Simulation summary

According to AM05, Ti (Fm-3m) has an elastic tensor component C44 of 63.22 GPa, a Drude plasma energy ħω_p averaged over directions of 5.998 eV, a direction-averaged resistivity scaling figure of merit (ρ_0λ) of 5.303 10⁻¹⁶ Ω m², a Poisson's ratio (Voigt–Reuss–Hill average) of 0.368, a longitudinal sound velocity v_l (polycrystalline) of 5.878 km s⁻¹ and a shear sound speed (polycrystalline) of 2.688 km s⁻¹. When Ti (P63/mmc) is measured, the plasma energy is 2.52 eV (Drude fit by eye to infrared optical constants), the Poisson's ratio is 0.35 (298 K), the longitudinal speed of sound is 6.07 km/s (polycrystal, 295 K) and the transverse speed of sound is 3000 m/s (mean value). According to LDA, Ga2PAs (Cm) (-3% biaxial strain in the (100) plane) has an effective mass of electrons of 0.34 m_0. At the PW91 level, ZnSiO3 (C2/m) (-0.75% uniaxial strain along [010]) shows an effective mass of electrons of 0.31 m_0. At the PET-MAD-S 1.6 (machine-learned potential) level, InGaN2 (#156) shows a minimum optical phonon frequency ω_min at the Γ point (imaginary modes negative) of 111.2 cm^-1. According to PBEsol, LuInGa2O6 (#164) has a density of 7.422 g cm⁻³, a ⟨d_NN⟩ of 1.992 Å, a unit-cell parameter a of 3.379 Å, a c of 11.88 Å and a Lu-site bond length averaged over the 6 nearest neighbours of 2.212 Å. According to PBEsol, SrNbO3 (#127) (-0.8% uniaxial strain along [001]) has a density of electronic states g(E) within roughly 0.2 eV on either side of the Fermi level of 0.242 states/eV per atom. According to MACE-MPA-0 (machine-learned potential), SnTiSi2O8 (#65) has a ΔE_f of -2.54 eV atom⁻¹. At the PBE level, Pd4GeSi (#187) shows an atomic volume of 14.9 Å3/atom. At the LDA level, Pb5Se2Te3 (#12) (-1% biaxial strain in the (001) plane) shows an E_strain of 2.131 meV/atom and an average in-plane normal stress (+ tensile, − compressive) of -1.156 GPa. At the SevenNet-0 (machine-learned potential) level, HfTiO4 (P-421m) (+2.4% biaxial strain in the (001) plane) shows an E_strain of 12.43 meV/atom and an average in-plane normal stress (+ tensile, − compressive) of 6.823 GPa. According to r2SCAN, HfZrSiGe (#6) has a ΔE_f of -0.84 eV atom⁻¹. According to SCAN, ZrN (#194) (-1.5% biaxial strain in the (11-20) plane) has a computed VBM–CBM gap of 0.00 eV. When unstrained ZrN (NaCl type, Fm-3m) is measured, the band gap is 0 eV (a metal, no gap). At the PBE level, a 2D slab of Ge2MoCrTe6 (+2% uniaxial strain in its plane, at right angles to a shortest lattice vector, other dimensions held) shows a ⟨d_NN⟩ of 2.629 Å, a thickness d from the bottommost to the topmost atom of 3.444 Å, a shortest Cr nearest-neighbour distance of 2.784 Å and a maximum distance from Cr to its first-shell neighbors of 2.798 Å. According to SCAN, ZrMn2 (#227) has a magnetic moment per atom of 1.03 μB/atom. According to PET-MAD-S 1.6 (machine-learned potential), Al2AsSb (P-4m2) has an elastic tensor component C44 of 27.57 GPa. According to r2SCAN, Ti6GaPb (#187) (+2% uniaxial strain along [11-20]) has an atomic volume of 17.4 Å3/atom. According to PBEsol, Ru2RhNi (#10) (at 5 GPa) has an atomic volume of 12.6 Å3/atom. According to rev-vdW-DF2, rhombohedral GeSe has a ΔE_f of -0.26 eV atom⁻¹. In the lab, GeSe (Pnma) shows a formation enthalpy of -50.3 kJ/mol (298.15 K). At the PBE level, a 2D slab of NbSSe (remark: doubtful) shows a WF of 5.62 eV. According to r2SCAN, a 2D slab of PdTe2 has a minimum optical phonon frequency ω_min at the Γ point (imaginary modes negative) of 66.02 cm^-1. At the PBEsol level, Mg4CdZnO6 (P2/m) (at 12 GPa) shows a computed VBM–CBM gap of 2.78 eV. At the MACE-MPA-0 (machine-learned potential) level, In2AlGaS6 (P1) shows a ΔE_f of -0.70 eV atom⁻¹. At the r2SCAN level, a 2D slab of GaTe (+2.4% biaxial strain in its plane) shows an E_strain of 9.819 meV/atom and a mean normal membrane stress (tension positive) of 1.764 N/m. According to PET-OMat-S (machine-learned potential), Cd3HgS2Se2 (Pmm2) (remark: without LO-TO splitting) has a highest optical phonon frequency at Γ of 259 cm^-1. According to PET-MAD-S 1.6 (machine-learned potential), Ta6NbC7 (#166) (remark: without LO-TO splitting) has a highest optical phonon frequency at Γ of 618 cm^-1. According to LDA, Al5P2As3 (#8) has a ΔE_f of -0.53 eV atom⁻¹. According to PBEsol, Zn2SeTe (#160) has a computed min. direct gap of 0.505 eV. Experiment gives ZnSe0.5Te0.5 (alloy, F-43m) a band gap of 2.12 eV. At the PET-OMat-S (machine-learned potential) level, Si6CSn5 (#8) shows a ΔE_f of 0.27 eV atom⁻¹. According to PBE, Hf3Nb2Al3 (#193) has a density of electronic states g(E) within roughly 0.4 eV on either side of the Fermi level of 0.714 states/eV per atom. At the PET-OMat-S (machine-learned potential) level, KFeSe2 (#15) shows a ΔE_f of -0.67 eV atom⁻¹. According to PBE, NaLaHf2O6 (#123) (at 3 GPa) has a unit-cell parameter a of 4.058 Å, a c of 8.249 Å, a density of 7.518 g cm⁻³, a ⟨d_NN⟩ of 2.196 Å, a shortest Hf nearest-neighbour distance of 2.025 Å and a maximum distance from Hf to its first-shell neighbors of 2.099 Å. At the PBE+D3(BJ) level, Li2InSb (#123) (+0.8% biaxial strain in the (001) plane) (remark: doubtful: the k-mesh, or the interpolation on it, may be too coarse) shows an atomic volume of 19.9 Å3/atom.